HSEsol run on rock-salt CaO finished: Debye temperature T_D = 687 K; vs observed: Debye temperature 674.9 K (rock salt, 298 K, from elastic constants, Hill average, pulse ultrasonics)
hybrid DFT (HSE06) run on CsNO3 (P3_1) finished: lattice constant a = 11.076 angstrom, length of lattice vector c = 7.846 angstrom; vs observed: a = 10.902, c = 7.74 Å (diffraction)
HSEsol run on SrIn2O4 (Pnma) finished: E_form = -2.11 eV/atom
RPBE run on YNiSi3 (yttrium nickel silicide) (Cmmm) finished: lattice constant a = 3.965 angstrom, cell length b = 21.172 angstrom, length of lattice vector c = 3.992 angstrom; vs observed: a = 3.93, b = 21.021, c = 3.96 Å (single crystal, single-crystal X-ray diffraction, on the paper's own axes)
DFT-PBEsol run on Cs2ZnGe3Se8 (P2_12_12_1) finished: atomic volume = 29.9 A^3/atom; vs observed: volume 30.14 Å³/atom (293 K, diffraction)
HISS run on Li2EuGeS4 (I-42m), on the r2SCAN structure finished: calculated direct gap E_g^dir = 2.85 eV
r²SCAN+D3 run on B2 NiGa finished: E_form = -0.39 eV/atom; vs observed: formation enthalpy -89.81 kJ/mol (powder, 298 K, direct synthesis calorimetry)
DFT (r2SCAN) run on spinel ZnGa2O4 (Fd-3m) finished: lattice constant a = 8.337 angstrom; vs observed: a = 8.33 Å (spinel, X-ray diffraction)
B3LYP run on tetragonal TlSe (I4/mcm), on the r2SCAN+rVV10 structure finished: calculated direct gap E_g^dir = 1.53 eV; vs observed: smallest direct gap 1.05 eV (along c, polarised optical measurement)
r²SCANh run on Pd(IO3)2 (Pbca) finished: atomic volume = 15.1 A^3/atom; vs observed: volume 14.76 Å³/atom (293 K, diffraction)
revPBE run on roquesite (CuInS2) finished: P-wave velocity = 4.53 km/s, transverse sound velocity = 2.37 km/s, Debye temperature T_D = 276 K; vs observed: Debye temperature 264 K (chalcopyrite)
DFT-PBEsol run on Ti3AlC2 (P63/mmc) (remark: without LO-TO splitting) finished: top zone-centre optical mode = 673 cm^-1; vs observed: highest zone-centre phonon 658 cm⁻¹ (Raman scattering)